Formula & Symmetry & Functional & Remark & Result & experimental value \\
\hline
Sc3AlN4 & #12 & r²SCAN & - & modulus of rigidity (Hill average) 159.3 GPa; aggregate Young's modulus Y (VRH) 385.1 GPa; Voigt-Reuss-Hill Poisson ratio ν_VRH 0.209; v_L (polycrystal) 10.12 km s⁻¹; polycrystalline shear wave velocity 6.143 km s⁻¹ & - \\
TiSnS4 & #156 & PBE+D3(BJ) & - & modulus of rigidity (Hill average) 23.02 GPa; aggregate Young's modulus Y (VRH) 57.84 GPa; C11 136.4 GPa; C12 32.45 GPa; C13 11.73 GPa & - \\
Nb4VN5 & #12 & PET-OMat-S (machine-learned potential) & not the ground state & modulus of rigidity (Hill average) 106.2 GPa; aggregate Young's modulus Y (VRH) 281.4 GPa; Voigt-Reuss-Hill Poisson ratio ν_VRH 0.325; v_L (polycrystal) 7.307 km s⁻¹; polycrystalline shear wave velocity 3.719 km s⁻¹; Debye temperature (elastic) 563.8 K & - \\
In2AlAs3 & I-4m2 & MACE-MPA-0 (machine-learned potential) & - & modulus of rigidity (Hill average) 23.97 GPa; aggregate Young's modulus Y (VRH) 63.29 GPa; C11 101.0 GPa; C12 26.56 GPa; C13 50.31 GPa; C33 72.01 GPa & - \\
In5GaSb6 & #156 & PET-OMat-S (machine-learned potential) & - & modulus of rigidity (Hill average) 19.05 GPa; aggregate Young's modulus Y (VRH) 49.18 GPa; C11 65.01 GPa; C12 28.76 GPa; C13 21.54 GPa; C33 79.46 GPa & - \\
wurtzite SiGe & #186 & PBEsol & - & modulus of rigidity (Hill average) 56.03 GPa; aggregate Young's modulus Y (VRH) 136.9 GPa; C11 166.2 GPa; C12 46.41 GPa; C13 30.54 GPa & - \\
Ni5AuSn2 & #38 & PET-OMat-S (machine-learned potential) & - & modulus of rigidity (Hill average) 51.86 GPa; aggregate Young's modulus Y (VRH) 139.9 GPa & - \\
NiCuAl4 & P4/mmm & MACE-MPA-0 (machine-learned potential) & - & modulus of rigidity (Hill average) 51.27 GPa; aggregate Young's modulus Y (VRH) 132.1 GPa; C11 196.8 GPa; C12 38.39 GPa; C13 67.08 GPa; C33 200.4 GPa & - \\
InB2P2As & I-4m2 & PBEsol & - & modulus of rigidity (Hill average) 71.91 GPa; aggregate Young's modulus Y (VRH) 177.9 GPa; C11 209.1 GPa; C12 47.38 GPa; C13 70.05 GPa; C33 224.0 GPa & - \\
BaCaTi2O6 & #99 & MACE-MPA-0+D3(BJ) (machine-learned potential) & - & modulus of rigidity (Hill average) 53.26 GPa; aggregate Young's modulus Y (VRH) 140.0 GPa; C11 318.3 GPa; C12 84.44 GPa; C13 81.46 GPa; C33 122.8 GPa & - \\
InGaN2 & #156 & PBEsol & - & modulus of rigidity (Hill average) 71.52 GPa; aggregate Young's modulus Y (VRH) 185.8 GPa; C11 249.0 GPa; C12 106.0 GPa; C13 92.15 GPa & - \\
weberite-type Na2NiAlF7 & - & PBEsol & - & modulus of rigidity (Hill average) 38.53 GPa; aggregate Young's modulus Y (VRH) 97.49 GPa; maximum spin magnetic moment on a single atom 1.649 μ_B & Na2NiAlF7 (phase not stated): ordered moment = 1.1 μB (for Ni, 4.2 K, neutron diffraction) \\
B2NP & #156 & SevenNet-0 (machine-learned potential) & - & modulus of rigidity (Hill average) 79.49 GPa; aggregate Young's modulus Y (VRH) 214.5 GPa; C11 364.5 GPa; C12 270.4 GPa; C13 102.0 GPa; C33 460.4 GPa & - \\
galena (lead sulfide) & #225 & LDA & - & modulus of rigidity (Hill average) 37.58 GPa; aggregate Young's modulus Y (VRH) 94.59 GPa; C11 164.4 GPa; C12 15.74 GPa; C44 22.90 GPa; Voigt-Reuss-Hill Poisson ratio ν_VRH 0.259 & shear modulus = 32.6 GPa (galena, 293 K), Young's modulus = 84 GPa (cubic, polycrystal, 293 K, isotropic average from single-crystal data), C11 = 127 GPa (rock salt, 300 K), C12 = 29.8 GPa (300 K), C44 = 23 GPa (300 K), Poisson's ratio = 0.28 (galena, isotropic mean value for mineral) \\
Ga4AlAs2Sb3 & #160 & PET-MAD-S 1.6 (machine-learned potential) & - & modulus of rigidity (Hill average) 32.73 GPa; aggregate Young's modulus Y (VRH) 81.89 GPa; C11 101.7 GPa; C12 32.34 GPa; C13 27.61 GPa; C33 114.9 GPa & - \\
simple cubic germanium & - & rSCAN & doubtful: the k-mesh, or the interpolation on it, may be too coarse & modulus of rigidity (Hill average) 31.70 GPa; aggregate Young's modulus Y (VRH) 83.75 GPa; C11 174.5 GPa; C12 29.74 GPa & Ge (Fd-3m): shear modulus = 52 GPa (300 K, sqrt(C44(C11-C12)/2) from single-crystal constants), Young's modulus = 132 GPa \\